Calculated properties

| formula | symmetry | case | observed | method | remark | result |
|---|---|---|---|---|---|---|
| NiSbS | P213 | (001) surface, 8.8 Å film | - | r2SCAN | - | density of states within about 0.2 eV of the Fermi level 0.448 states/eV per atom |
| Al2PAs | Cm | - | - | PET-OMat-S+D3(BJ) (machine-learned potential) | - | volume 21.5 Å³/atom |
| Sr3GaN3 | P63/m | - | - | PBEsol | - | calculated band gap 0.58 eV |
| NbAsP | C2/m | neutral As-on-Nb antisite (As_{Nb}), supercell size: 36 atoms, reference: pure elements | - | PBE | doubtful: it includes the strain energy of another functional's geometry | formation energy 4.14 eV |
| potassium plumbate (K2PbO3) | Cmcm | - | - | MS2 | - | calculated band gap 1.54 eV |
| Zn2SSe | R3m | - | - | LDA | - | calculated widest gap near the Fermi level 1.498 eV; calculated gap between filled and empty levels 1.498 eV |
| Nb2VB3 | I4/mmm | - | - | PBEsol | - | density of states within about 0.4 eV of the Fermi level 0.244 states/eV per atom |
| Mo4S5Te3 | Pm | - | - | LDA | - | volume 19.9 Å³/atom |
| ZrPtSi(001) surface | Pnma | 11.3 Å slab | - | rev-vdW-DF2 | - | work function 4.15 eV |
| wurtzite silver(I) bromide(11-20) surface | - | 13.1 Å slab | AgBr (Fm-3m): electron affinity 3.5 eV | LDA | - | electron affinity 4.97 eV |
| ReFe3(0001) surface | P63/mmc | 10.0 Å slab | - | PBEsol | doubtful | surface energy 3.40 J/m2 |
| ScGaAl2Se6 | R3 | neutral Ga-on-Al antisite (Ga_{Al}) (site 1 of 2), supercell size: 40 atoms | - | HSE06 | - | calculated widest gap near the Fermi level 1.440 eV; calculated gap between filled and empty levels 1.440 eV |
| Ti2CoAuGe2 | Pmn21 | Ag on the Au site (Ag_{Au}), 1 in every 4 substituted | - | PBEsol | - | substitution energy 0.52 eV |
| trigonal Te | P3121 | - | band gap 0.32 eV (trigonal, quoted from earlier literature) | HSE03 | - | calculated band gap 0.49 eV |
| GaAl4As4Sb | R3m | (11-20) surface, 6.2 Å film | - | PBE | - | electron affinity 4.91 eV |
| zinc-blende CuCl | F-43m | Br substituting for Cl, 1 in 16 | - | PBE | - | substitution energy 0.20 eV |